Calculated properties

LDA predicts that a neutral Sb-site vacancy (site 1 of 3) in BiSb3Se6 (Cm) (supercell size: 30 atoms) has a computed largest Eg near the Fermi energy of 0.231 eV and a computed energy gap between occupied and unoccupied states of 0.000 eV.
r2SCAN gives neutral antisite S on the Se sublattice (site 1 of 3) in Pb6SSe3Te2 (P3m1) (supercell size: 48 atoms) a computed largest Eg near the Fermi energy of 0.728 eV and a computed energy gap between occupied and unoccupied states of 0.728 eV.
PBE0@PBE gives neutral antisite Al on the Ga sublattice (site 2 of 4) in AlGa2As3 (P3m1) (supercell size: 36 atoms) a computed largest Eg near the Fermi energy of 1.934 eV and a computed energy gap between occupied and unoccupied states of 1.934 eV.
mBJ gives a neutral N-on-P antisite in Al4N3P (Pm) (under +1.5% of biaxial strain in the (001) plane (on the ordered crystal's own axes), 32-atom cell) a computed largest Eg near the Fermi energy of 2.207 eV and a computed energy gap between occupied and unoccupied states of 2.207 eV.
HSE06@PBE gives Sb incorporated on the Si sublattice in low cristobalite (SiO2) (sublattice concentration 1/8) a computed largest Eg near the Fermi energy of 3.286 eV, a computed energy gap between occupied and unoccupied states of 1.863 eV, a total spin moment per cell of 1 μB and a max. atomic spin moment ms of 0.186 μB. When undoped SiO2 (quartz, P3121) is measured, the band gap is 9.0 eV (approximate).
HSEsol gives SnSSe (Cm) a computed largest Eg near the Fermi energy of 1.421 eV and a computed energy gap between occupied and unoccupied states of 1.421 eV. In experiments on SnSSe (alloy, P-3m1), the band gap is 1.59 eV (nanostructure, diffuse reflectance).
PBE0 gives Ga incorporated on the Sn sublattice in SnZrSe4 (P-3m1) (sublattice concentration 1/4) a computed largest Eg near the Fermi energy of 0.795 eV and a computed energy gap between occupied and unoccupied states of 0.000 eV.
HSE06@PBE gives a neutral native O interstitial in Al2AsPO8 (P222) (supercell size: 24 atoms) a computed largest Eg near the Fermi energy of 5.185 eV and a computed energy gap between occupied and unoccupied states of 5.185 eV.
LAK gives chalcopyrite GaAgS2 (I-42d) a computed largest Eg near the Fermi energy of 1.771 eV and a computed energy gap between occupied and unoccupied states of 1.771 eV. When GaAgS2 (I-42d) is measured, the band gap is 2.73 eV.
PBE0 gives a neutral Sn-site vacancy (site 1 of 2) in Sn3N4 (P31c) (supercell size: 28 atoms) a computed largest Eg near the Fermi energy of 1.958 eV, a computed energy gap between occupied and unoccupied states of 1.958 eV, a total spin moment per cell of 4 μB and a max. atomic spin moment ms of 0.745 μB. In the lab, undoped Sn3N4 (Fd-3m) shows a band gap of 1.6 eV (powder, soft X-ray absorption and emission spectroscopy).
PW91 predicts that AlSb (P3m1) ((0001) biaxial strain, ε∥ = -0.75%) has a computed largest Eg near the Fermi energy of 1.091 eV and a computed energy gap between occupied and unoccupied states of 1.091 eV. Experimentally, unstrained AlSb (F-43m) has a band gap of 1.58 eV (indirect).
PBEsol predicts that N incorporated on the O sublattice (next to 2 Al and 2 Hf) in ordered Al2Hf0.5Ti0.5O5 (Amm2) (N doping level: 10%) has a computed largest Eg near the Fermi energy of 2.350 eV and a computed energy gap between occupied and unoccupied states of 0.000 eV.